Computed values

Within HSEsol, YLi2Sn2 in #129 is found to have a computed band gap of 0.00 eV.
NiMoO4 in #63 (spiral order, spins rotating in 90° steps) was studied in rVV10+U, where its computed band gap equals 3.57 eV. Measurements on NiMoO4 (C2/m) find a band gap of 2.2 eV.
Within PBE0@PBE, ordered CdS0.25Se0.5Te0.25 in #25 (P = 2 GPa) is found to have a computed band gap of 1.89 eV.
NbAs in #109 was studied in r2SCAN+rVV10, where its computed band gap equals 0.00 eV. Experiment gives NbAs (I41md) a band gap of 0 eV (metallic, no gap).
Within LC-ωPBE, MnAl2TiO6 in #146 ((0001)-plane biaxial strain: -1%) (remark: not the ground state) is found to have a computed band gap of 8.81 eV.
Within PBEsol+DMFT, Sc6Co3AsP2 in C2 is found to have a computed band gap of 0.00 eV.
Within DFT-PBEsol, SnMo3S2Se6 in #156 is found to have a computed band gap of 0.00 eV.
Li3Nb2S11 in #15 was studied in DFT-PBEsol, where its computed band gap equals 1.07 eV.
Ge2ZrF8 in #12 was studied in DFT-HSE06, where its computed band gap equals 5.55 eV.
Within M08-SO, Pb3CdSe4 in Amm2 (at 4 GPa) is found to have a computed band gap of 2.54 eV.
Within r2SCAN-L, Sc6AlGaO2 in Fmmm (-1% uniaxial strain along [010]) is found to have a computed band gap of 0.00 eV.
Sc2LiAgS4 in #46 (using the Sc2LiAgSe4 cell parameters) was studied in DFT-PBEsol, where its computed band gap equals 1.03 eV.
Within DFT-HSE06, MgSc2Fe in #123 ((001)-plane biaxial strain: -2%) is found to have a computed band gap of 0.00 eV.
Within rev-vdW-DF2, TaW3S8 in #187 is found to have a computed band gap of 0.00 eV.
Within GW (G0W0@r2SCAN), C10H10Br6IN2P in #12 (P = 3 GPa) is found to have a computed band gap of 2.22 eV.
Within HSE06+D3(BJ), C12H8AuN5O3 in #5 is found to have a computed band gap of 2.42 eV.
Within r2SCAN+D4, C3H5NS2 in #2 is found to have a computed band gap of 3.10 eV.
Within HSE06@PBE, Cs2GeF6 in #225 is found to have a computed band gap of 8.64 eV.
Fe4PtPdNi2 in Cmmm (at 10 GPa) was studied in HSE03, where its computed band gap equals 0.00 eV.
V4TiC5 in #166 ((0001)-plane biaxial strain: +2%, cell clamped out of plane) was studied in r2SCAN+D3(BJ), where its computed band gap equals 0.00 eV.
Within HISS, C12H12Cl4N2Ni in #2 (using the C12H12Cl4N2Pd cell parameters) is found to have a computed band gap of 3.02 eV.
TaTi2SiC4 in #156 ((10-10)-plane biaxial strain: -4.5%, cell clamped out of plane) was studied in HISS, where its computed band gap equals 0.00 eV.
HfO2 in #31 was studied in DFT-HSE06, where its computed band gap equals 5.48 eV. Experimentally, HfO2 (monoclinic, P21/c) has a band gap of 5.7 eV.
CsZn2I5 in #5 was studied in GAM, where its computed band gap equals 2.82 eV.